| compound | space group | system | functional | remark | result | experimental value |
|---|---|---|---|---|---|---|
| Sc2S3 | R-3 | (11-26) surface, ending in 2 S over ScS, from the bulk band edges | r2SCAN | - | electron affinity 4.10 eV | - |
| GaLa₃O₆ | No. 36 | V_La defect, on the 8b lattice site at 0.19, 0.39, 0.04 | HSE06 | - | transition level above valence band (+3/+2) 0.37 eV; transition level below conduction band (+3/+2) 5.11 eV; transition level above valence band (+2/+1) 0.66 eV; transition level below conduction band (+2/+1) 4.82 eV; transition level above valence band (+1/0) 1.21 eV; transition level below conduction band (+1/0) 4.27 eV | - |
| Sr3Zn3Al | C2/m | (001) surface, ending in SrZn over SrZn, SrZn and Sr | r2SCAN | - | work function 2.69 eV | - |
| ZrO2 | P42/nmc | Fe on Zr's site | r2SCAN with HSE06 band edges | further charges may be stable | transition level above valence band (-1/-2) 3.83 eV; transition level below conduction band (-1/-2) 1.88 eV; transition level above valence band (-2/-4) 5.71 eV; transition level below conduction band (-2/-4) 0.00 eV | - |
| B31 RhGe | - | (101) surface, outermost layer Ge, subsurface Ge and 2 Rh | r2SCAN | - | tensile surface stress averaged over directions 2.1 N/m | - |
| BaSi₆N₈ | No. 44 | (110) surface, outermost layer a half layer of Ba, subsurface N | r2SCAN | - | surface energy 1.95 J/m² | - |
| Ta3N5 | Cmcm | W on Ta's site, site 8f at 0 0.13 0.56 | HSE06 | - | transition level above valence band (+1/0) 2.13 eV; transition level below conduction band (+1/0) 0.10 eV | - |
| pyrite-type MnSe₂ | No. 205 | - | r2SCAN | - | net magnetic moment 0.00 μB per atom | MnSe2 (P-3m1): saturation moment per atom = 1.3 μB (monolayer, film, approximate, MBE-grown on GaSe-seeded GaAs) |
| CuPt-ordered GaAlAs2 | R3m | Al vacancy | r2SCAN with HSE06 band edges | further charges may be stable | transition level above valence band (+1/-1) 0.52 eV; transition level below conduction band (+1/-1) 1.19 eV; transition level above valence band (-1/-2) 0.86 eV; transition level below conduction band (-1/-2) 0.85 eV; transition level above valence band (-2/-3) 0.95 eV; transition level below conduction band (-2/-3) 0.77 eV | - |
| marcasite FeTe2 | Pnnm | (100) surface, ending in Te over Fe | r2SCAN | - | outer atoms move out from slab middle (Te) 0.04 Å | - |
| Pd₃NiSi₄ | No. 11 | (100) surface, outermost layer Si, subsurface Si and 4 Pd | r2SCAN | - | work function 4.92 eV | - |
| CuNd₃GeS₇ | No. 173 | (112̄0) surface, outermost layer Nd, subsurface NdS | r2SCAN | - | surface energy 0.94 J/m² | - |
| Pr₄N₂Te₃ | No. 62 | (011) surface, outermost layer Te, subsurface Pr | r2SCAN+rVV10 | 4f levels left out | tensile surface stress averaged over directions -0.3 N/m | - |
| Li2BeSiO4 | Pc | (010) surface, ending in O over LiBe, O and O, from the bulk band edges | r2SCAN | - | electron affinity 0.15 eV | - |
| weberite-type NbPr₃O₇ | - | (001) surface, outermost layer a half layer of PrNb, subsurface 2 O | r2SCAN | - | outer atoms move out from slab middle (Pr) -0.26 Å; outer atoms move out from slab middle (Nb) -0.15 Å | - |
| Ba2Mg2P3 | C2/m | (001) surface, ending in P over Ba, from the bulk band edges | r2SCAN+rVV10 | - | ionization potential 2.96 eV | - |
| SnAlSbO₆ | No. 163 | Mg_Al defect | r2SCAN with HSE06 band edges | further charges may be stable | emission width at 300 K (electron capture at charge 0) 0.65 eV | - |
| SrTe₂F₁₀ | No. 15 | - | r2SCAN+rVV10 | - | nearest neighbours (Te–F) 1.92 Å; nearest neighbours (Sr–F) 2.49 Å | - |
| ZnCs₃H₅ | No. 140 | V_H defect, 4c site (0, 0, 0), in equilibrium with the host's decomposition products | r2SCAN with HSE06 band edges | further charges may be stable | formation energy with Fermi level in mid gap -0.01 eV | - |
| monoclinic HfO₂ | - | Si_Hf–Ta_Hf pair | HSE06 | - | transition level above valence band (+2/+1) 0.42 eV; transition level below conduction band (+2/+1) 5.26 eV; transition level above valence band (+1/0) 4.66 eV; transition level below conduction band (+1/0) 1.02 eV; transition level above valence band (0/-1) 4.77 eV; transition level below conduction band (0/-1) 0.91 eV | - |
| In₅AgS₈ | No. 216 | In_S defect, 16e (0.38, 0.38, 0.38), under optimal growth conditions for forming this defect | r2SCAN with HSE06 band edges | further charges may be stable | formation energy with Fermi level at valence band top (charge +3) -1.69 eV; formation energy with Fermi level at valence band top (charge +2) -0.84 eV; formation energy with Fermi level at valence band top (charge +1) 0.07 eV; formation energy with Fermi level at valence band top (charge 0) 1.00 eV | - |
| CdCu₂GeSeS₃ | No. 8 | Cd and Cu on each other's sites, charge: 0 | r2SCAN | - | energy to exchange two nearby atoms 0.35 eV | - |
| Au₄AgMg | No. 12 | (010) surface, outermost layer 2 Au, subsurface MgAg | r2SCAN | - | work function 4.76 eV | - |
| BaIrF6 | R-3 | - | r2SCAN | - | volume 14.3 Å³ per atom | volume = 14.38 Å³/atom (293 K, diffraction) |
| Tm6UO12 | R-3 | interstitial H | DD-RSH-CAM | further charges may be stable; 4f levels left out | transition level above valence band (+1/0) 4.22 eV; transition level below conduction band (+1/0) 1.08 eV; transition level above valence band (0/-1) 4.70 eV; transition level below conduction band (0/-1) 0.59 eV | - |
| Cu3PSe3S | Cm | (110) surface, ending in half a plane of Cu over Se, Cu and S, from the bulk band edges | r2SCAN | - | electron affinity 4.18 eV | - |
| Mg4ZnO5 | C2/m | interstitial Zn | HSE06 | further charges may be stable | transition level above valence band (+2/+1) 3.83 eV; transition level below conduction band (+2/+1) 1.57 eV; transition level above valence band (+1/0) 4.30 eV; transition level below conduction band (+1/0) 1.10 eV | - |
| Ba₅B₄O₁₀F₂ | No. 15 | (001) surface, outermost layer 2 O, subsurface B and O, from the bulk band edges | r2SCAN | - | electron affinity 0.40 eV | - |
| Ba5SiO4Br6 | C2/c | (001) surface, ending in half a plane of Br over Ba, from the bulk band edges | r2SCAN+rVV10 | - | ionization potential 5.75 eV | - |
| GaInSb (75.6% Ga) | No. 216 | random alloy | HSE06 | - | calculated band gap with spin-orbit coupling 0.44 eV; calculated gap bowing 0.50 eV | - |
| ordered Ba₀.₂Sr₀.₈O | No. 12 | (101) surface, outermost layer BaSr₄O₅, subsurface BaSr₄O₅ | r2SCAN | - | outer atoms move out from slab middle (O) -0.11 Å; outer atoms move out from slab middle (Sr) -0.06 Å; outer atoms move out from slab middle (Ba) 0.09 Å | - |
| PuNi5 | P6/mmm | (0001) surface, ending in PuNi2 over 3 Ni | r2SCAN | - | work function 4.02 eV | - |